LiPdIn2 (space group Fm-3m) | PET-OMAD-S (machine-learned potential) | polycrystalline P-wave velocity 3.694 km/s | S-wave velocity of the polycrystalline material 1.769 km/s | Debye temperature derived from elastic moduli 229.1 K
AlWCN (space group P3m1) | LDA (remark: doubtful: it includes the strain energy of another functional's geometry) | formation energy -0.48 eV atom⁻¹
TlBiCl6 (space group P312), on the lattice of InBiCl6 | MN12-SX | calculated band gap Eg 3.00 eV
BaGa2Sb (space group P4mm) | SCAN+rVV10 | V/N 28.9 Å3/atom
Rb2PdClF2Br (space group Amm2) | LDA | maximum zone-centre phonon frequency ω_max of the modelled cell 512.6 cm-1
Ba2SrInO (space group P4/mmm) | r2SCAN | (ρλ)_c 17.94 10⁻¹⁶ Ω m²
VSiGe (space group P3212) | LAK | density of states within about 0.2 eV of the Fermi energy 0.516 states/eV per atom
NbRh2Al (space group Fm-3m) | r2SCAN | formation energy -0.69 eV atom⁻¹
beta-YAl3 | r2SCAN | formation energy -0.47 eV atom⁻¹ [observed: YAl3 (P63/mmc): formation enthalpy -186 kJ/mol, or -0.481 eV per atom (give or take 0.019, at 298 K, by high-temperature Calvet calorimetry)]
AgCu5 (space group P4/mmm), under uniaxial strain of -1.5% in the [110] direction | HSE06 | V/N 13.0 Å3/atom
NbVAu2 (space group P4/mmm), +1.5% (110) biaxial strain | PBEsol | density of states within about 0.2 eV of the Fermi energy 1.108 states/eV per atom | mean Fermi speed 3.505 10⁵ m/s | strain-induced change in total energy 7.223 meV per atom | average in-plane stress (σxx + σyy)/2 (tensile > 0) 4.678 GPa
NaTlBa2Br6 (space group R3) | PET-OMat-S (machine-learned potential) | softest optical mode frequency at q = 0 (negative if unstable) 33.05 cm-1